According to LC-ωPBE, cotunnite-type PbBr₂ (structure relaxed with r2SCAN+rVV10) has a theoretical min. direct gap of 8.87 eV. Experiment gives it a band gap of 4.23 eV (from exciton spectrum).
According to HSE06+D3, rock-salt MgS (space group Fm-3m) has a theoretical min. direct gap of 5.28 eV.
According to DFT (PBE), TlAsSe₂ (space group P2₁/c) has a theoretical min. direct gap of 1.21 eV.
At the PBE0 level, EuCd₂P₂ (space group P3̄m1) shows a theoretical min. direct gap of 1.54 eV. Experimentally, it has a band gap of 1.23 eV (4 K, infrared transmission edge).
According to LC-ωPBE, antifluorite Mg₂Pb (single point on the r2SCAN geometry) has a theoretical min. direct gap of 4.25 eV.
According to DD-r²SCANH, pyrite-type OsTe₂ (HSE06-optimized structure) has a theoretical min. direct gap of 0.53 eV.
At the DFT (r2SCAN) level, BaGa4Se7 (space group Pc) shows a theoretical min. direct gap of 2.10 eV. In the lab, BaGa4Se7 (Pc) shows a band gap of 2.73 eV.
At the hybrid DFT (HSE06) level, MnSO₄ (space group Cmcm) shows a theoretical min. direct gap of 6.15 eV.